DFT-PBEsol run on tetragonal Zn₂SeTe in P-4m2, tetragonal finished: shear modulus (Hill average) = 25.92 GPa, Young's modulus (Hill average) = 67.60 GPa, elastic constant C11 = 99.19 GPa, elastic constant C12 = 27.71 GPa, elastic constant C13 = 46.33 GPa
DFT (LDA) run on Nowotny–Juza LiZnAs, under biaxial strain of -1% in the (001) plane finished: calculated smallest direct gap = 0.798 eV; vs measured: unstrained LiZnAs (F-43m): band gap = 1.51 eV (300 K, optical absorption edge)
PET-OMAD-S (machine-learned potential) run on tetragonal titanium aluminum nitride TiAlN₂ in P-4m2, tetragonal finished: energy of formation = -1.35 eV/atom
WC run on fcc Ir in Fm-3m finished: density of states within about 0.2 eV of the Fermi level = 0.910 states/eV per atom, mean Fermi velocity = 7.926 10⁵ m/s, Drude plasma energy (mean over directions) = 10.74 eV, resistivity times mean free path, ρλ (mean over directions) = 3.670 10⁻¹⁶ Ω m²; vs measured: Ir (Fm-3m): product of resistivity and mean free path = 3.8 10⁻¹⁶ Ω m² (film, 295 K, by Fuchs' model, Fuchs-Sondheimer fit of resistivity against thickness)
DFT-PBEsol run on CrB-type NbB in Cmcm, +1% uniaxial strain along [010] finished: lattice constant a = 3.269 Å, lattice constant b = 8.777 Å, lattice constant c = 3.148 Å, density = 7.627 g/cm³, mean distance to the nearest neighbour = 2.134 Å, shortest distance from B to its first shell of neighbours = 1.874 Å; vs measured: NbB (Cmcm): a = 3.296, b = 8.722, c = 3.165 Å (polycrystal, 295 K, powder X-ray diffraction, on the paper's own axes); unstrained NbB (orthorhombic, Cmcm): density = 7.6 g/cm³ (calculated from the unit cell)
DFT-r2SCAN run on face-centered cubic Pb finished: density of states within about 0.2 eV of the Fermi level = 0.482 states/eV per atom, mean Fermi velocity = 14.66 10⁵ m/s
PET-OMat-S (machine-learned potential) run on trigonal CdSb₂O₆ in P-31m, trigonal finished: mean lattice thermal conductivity at 300 K = 6.907 W/(m K), lattice thermal conductivity across the c axis at 300 K = 8.446 W/(m K), lattice thermal conductivity along the c axis at 300 K = 3.830 W/(m K), mean lattice thermal conductivity at 300 K with a single isotope of each element = 6.981 W/(m K)
PET-OMAD-S (machine-learned potential) run on alpha-Ta2C in P-3m1, at 9 GPa finished: elastic constant C44 = 105.5 GPa, Poisson's ratio (Hill average) = 0.305, longitudinal speed of sound in a polycrystal = 5.263 km/s, transverse speed of sound in a polycrystal = 2.790 km/s, elastic Debye temperature = 393.7 K